First-principles data

- Mo3SnS4Se4 (space group Pmm2): PBE+D3(BJ) a 3.244 Å, lattice parameter b 12.37 Å, c-axis length 5.961 Å, mass density 5.907 g/cm3, nearest-neighbor distance averaged over all atoms 2.471 Å, distance from selenium to the closest atom in its first coordination shell 2.538 Å
- Pd3Bi2AlI2 (space group I-4m2, no. 119): PBE+D3(BJ) a 3.753 Å, c-axis length 27.86 Å, mass density 8.618 g/cm3, nearest-neighbor distance averaged over all atoms 2.834 Å, distance from iodine to the closest atom in its first coordination shell 3.117 Å, largest I–ligand distance in the first coordination shell 3.117 Å
- cubic FeTlCs<sub>2</sub>F<sub>6</sub> (space group Fm-3m): DFT-PBE a 9.375 Å, mass density 5.159 g/cm3, nearest-neighbor distance averaged over all atoms 2.321 Å; vs experimental value: a = 9.222 Å (cubic elpasolite)
- δ-MoN (space group P63mc), +0.8% biaxial strain in the (0001) plane: DFT-r2SCAN a 5.795 Å, c-axis length 5.613 Å, mass density 8.949 g/cm3, nearest-neighbor distance averaged over all atoms 2.147 Å, distance from molybdenum to the closest atom in its first coordination shell 2.134 Å, largest Mo–ligand distance in the first coordination shell 2.228 Å; vs experimental value: unstrained MoN (hexagonal, P63mc): a = 5.725, c = 5.608 Å (superstructure cell with doubled axes); unstrained MoN (phase not stated): density 9180 kg/m³, or 9.18 g/cm³
- tetragonal MnNaSb (space group P4/nmm): DFT-PBEsol a 4.315 Å, c-axis length 7.407 Å, mass density 4.809 g/cm3, nearest-neighbor distance averaged over all atoms 2.857 Å, distance from antimony to the closest atom in its first coordination shell 2.686 Å, largest Sb–ligand distance in the first coordination shell 2.686 Å; vs experimental value: a = 4.478, c = 7.555 Å (neutron powder diffraction), density 4.39 g/cm³ (Cu2Sb type, measured density)
- tetragonal V<sub>2</sub>CuK<sub>2</sub>O<sub>7</sub> (space group P-42<sub>1</sub>m): PBE+U a 8.771 Å, c-axis length 5.526 Å
- rhombohedral ordered In<sub>1.5</sub>Al<sub>0.5</sub>O<sub>3</sub> (space group R3), R3 order with 50% unlike pairs: DFT-PBEsol a 5.337 Å, c-axis length 14.07 Å, mass density 6.711 g/cm3, nearest-neighbor distance averaged over all atoms 1.996 Å
- tetragonal ordered Zr<sub>0.5</sub>Ti<sub>0.5</sub>O<sub>2</sub> (space group I-4m2), +2.4% uniaxial strain along [110]: DFT-PBEsol a 3.904 Å, c-axis length 10.05 Å, mass density 4.404 g/cm3, nearest-neighbor distance averaged over all atoms 1.978 Å, distance from titanium to the closest atom in its first coordination shell 1.956 Å, largest Ti–ligand distance in the first coordination shell 1.984 Å; vs experimental value: unstrained Zr0.5Ti0.5O2 (orthorhombic, Pbcn): density 5.15 g/cm³ (theoretical density from unit cell)
- zincospiroffite (Zn<sub>2</sub>Te<sub>3</sub>O<sub>8</sub>), +2% biaxial strain in the (001) plane: DFT-PBEsol a 12.83 Å, lattice parameter b 5.313 Å, c-axis length 11.52 Å, mass density 5.505 g/cm3, nearest-neighbor distance averaged over all atoms 1.939 Å, distance from zinc to the closest atom in its first coordination shell 2.014 Å; vs experimental value: Zn2Te3O8 (C2/c): a = 12.681, b = 5.2, c = 11.786 Å (single crystal, single-crystal X-ray diffraction, on the paper's own axes)
- orthorhombic Ga<sub>2</sub>Ag<sub>3</sub>Fe<sub>3</sub> (space group Pmmm): DFT-PBE a 3.934 Å, lattice parameter b 4.008 Å, c-axis length 7.561 Å, mass density 8.783 g/cm3, nearest-neighbor distance averaged over all atoms 2.661 Å, distance from gallium to the closest atom in its first coordination shell 2.608 Å
- Ge3Sn2C3 (space group P3m1), at 6 GPa: rev-vdW-DF2 a 2.941 Å, c-axis length 16.17 Å, mass density 6.734 g/cm3, nearest-neighbor distance averaged over all atoms 2.032 Å, distance from tin to the closest atom in its first coordination shell 2.192 Å, largest Sn–ligand distance in the first coordination shell 2.941 Å
- rhombohedral Zr<sub>5</sub>CN<sub>4</sub> (space group R-3m): DFT-PBEsol a 3.242 Å, c-axis length 39.59 Å, mass density 7.247 g/cm3, nearest-neighbor distance averaged over all atoms 2.281 Å, distance from nitrogen to the closest atom in its first coordination shell 2.275 Å, largest N–ligand distance in the first coordination shell 2.320 Å